DFT results

Q: What does HSE06+D3 give for SrSeO3 in Pnma?
A: The enthalpy of formation is -2.02 eV atom⁻¹.
In experiments on SrSeO3 (phase not stated), the formation enthalpy is -250.4 kcal/mol (298 K).

Task: estimate the r2SCAN+rVV10 result for YCo2Si2 in I4/mmm, tetragonal.
Answer: bulk modulus K 161 GPa

Q: What does r²SCAN give for CaZr5O11 in Cmcm?
A: The magnetic moment is 0.00 Bohr magnetons per atom.

Q: What does r2SCAN's bands fitted to HSE06's (with spin-orbit coupling) give for Mg2TaN3 in Cmc21, orthorhombic?
A: The E_g used (HSE06+SOC) is 4.12 eV.

Task: estimate the perturbation theory (r2SCAN) result for Li2MgSiS4 in Pmn21, orthorhombic.
Answer: electronic relative permittivity ε_el provided to AMSET 3.9

Task: estimate the r2SCAN+rVV10 result for AgCdGaTe3 in Cm.
Answer: volume 31.7 Å3/atom

Task: estimate the HSE06 result for Li2MnV(PO4)2 in P21/m, monoclinic.
Answer: calculated lowest direct bandgap 3.90 eV

Task: estimate the r2SCANh result for Ca3In2Ge3O12 in Ia-3d, cubic.
Answer: ε_s 9.8

Task: estimate the linear response in r2SCAN result for YTiB4 in P6/mmm, hexagonal.
Answer: electron-phonon interaction constant λ 0.27

Q: What does HSE06 give for SrZn2N2 in P-3m1?
A: The volume is 13.4 Å3/atom.

Q: What does r²SCAN give for Y4P3Se in I4/mmm?
A: The electrical resistivity of a square nanowire 8 nm wide at 300 K (r2SCAN) is 35.4 μΩ-cm.

Task: estimate the HSE06 result for K2NaInP2 in Ibam.
Answer: volume 27.5 Å3/atom
Experimentally, it has a volume of 27.34 Å³/atom (diffraction).

Task: estimate the r2SCAN+rVV10, for one domain at 0 K result for Cd5OS4 in I-4, tetragonal.
Answer: absolute value of the piezoelectric charge constant d_33 along the c axis 0.0 pC/N

Task: estimate the phonons alone in r2SCAN, at 300 K result for Zr3N in R-3c.
Answer: r2SCAN electron mean free path at 300 K, including any spin-orbit correction 2.6 nm and intrinsic (phonon-limited) resistivity ρ at 300 K 65.48 μΩ-cm

Task: estimate the r2SCAN with the coupling to phonons result for Sc2MgZn3 in P-3m1, trigonal.
Answer: linear specific heat coefficient γ_el (r2SCAN, incl. any SOC correction) 10.28 mJ/(mol K²)

Q: What does r²SCAN give for LiYF4 in I41/a?
A: The high-frequency dielectric constant ε_∞ (r2SCAN) is 2.24.

Task: estimate the anisotropic Eliashberg theory in r2SCAN result for Zr3TaC4 in Pm-3m.
Answer: Tc within anisotropic Migdal-Eliashberg theory at the r2SCAN level 1.6 K

Q: What does HSE06 give for Lu2Si2O7 in C2/m, monoclinic?
A: The calculated lowest direct bandgap is 6.51 eV, the mass per unit volume is 6.20 g cm⁻³ and the formation energy with respect to competing phases is -19 meV per atom.
Measurements on it find an optical gap of 7.15 eV (10 K, exciton peak in synchrotron VUV luminescence excitation) and a density of 6.23 g/cm³ (thortveitite type, monoclinic).

Task: estimate the r²SCAN result for LiSnP in R-3m, rhombohedral.
Answer: magnetic moment 0.00 Bohr magnetons per atom

Task: estimate the r²SCAN result for BaRh2Ga2 in Fddd, orthorhombic.
Answer: light transmittance τ_v of a layer of thickness 10 nm under daylight illumination 29 %, plasmonic quality factor −ε_1/ε_2 at 633 nm 0.02, 633 nm reflectivity 54 %, reflectance difference between polarizations at 633 nm 11 points and redness minus yellowness (a* − b*) -8.4

Task: estimate the r²SCAN result for Y2IrGe in P21/m.
Answer: bulk modulus K 96 GPa

Task: estimate the r2SCAN+rVV10 result for In2S3 in I41md.
Answer: lowest optical phonon frequency at Γ 33 cm⁻¹, max. Gamma-point phonon frequency (incl. LO/TO splitting) 365 cm⁻¹ and average polar-mode frequency ⟨ω⟩ 101 cm⁻¹

Task: estimate the r²SCAN result for SrLaO2(O2) in Cm, monoclinic (remark: the magnetic order is undecided).
Answer: magnetic moment 0.17 Bohr magnetons per atom

Task: estimate the r2SCAN+rVV10 result for a (211)-oriented CuInSnS4 thiospinel surface in Imma, orthorhombic.
Answer: surface energy γ 0.66 J/m²

Task: estimate the anisotropic Eliashberg theory in r2SCAN result for Pr2Pt4Al3 in Cmce, orthorhombic.
Answer: Tc within anisotropic Migdal-Eliashberg theory at the r2SCAN level 1.5 K

Task: estimate the r²SCAN result for SrSiN2 in P21/c, monoclinic.
Answer: mass per unit volume 4.33 g cm⁻³, formation energy with respect to competing phases -90 meV per atom and cohesive energy 5.40 eV atom⁻¹

Q: What does r²SCAN give for Mn4Sb2O9 in P-3c1, trigonal?
A: The mass per unit volume is 5.74 g cm⁻³, the formation energy with respect to competing phases is 77 meV per atom and the cohesive energy is 4.68 eV atom⁻¹.

Task: estimate the r2SCAN, for one domain at 0 K result for Li2CaSiO4 in I-42m, tetragonal.
Answer: absolute value of the piezoelectric charge constant d_33 along the c axis 0.0 pC/N

Q: What does r²SCAN give for Pr2PdGa7 in P-4m2?
A: The net transport spin polarization along the majority-spin direction is 0.00 %, the smallest principal plasma frequency is 2.85 eV, the largest principal plasma frequency is 3.98 eV, the resistivity × mean free path (ρλ) is 22.3 10⁻¹⁶ Ω m², the (ρλ)_min (best transport axis) is 19.0 10⁻¹⁶ Ω m² and the product of bulk resistivity and mean free path along the least favourable axis is 34.0 10⁻¹⁶ Ω m².

Q: What does r2SCAN0 give for α-SrAl2O4?
A: The volume is 13.5 Å3/atom.
As measured, it has a volume of 13.71 Å³/atom (diffraction).

Q: What does HSE06 give for DyPSe4 in P-1?
A: The volume is 31.1 Å3/atom.

Task: estimate the r²SCAN result for huntite-type SmGa3(BO3)4.
Answer: volume 9.7 Å3/atom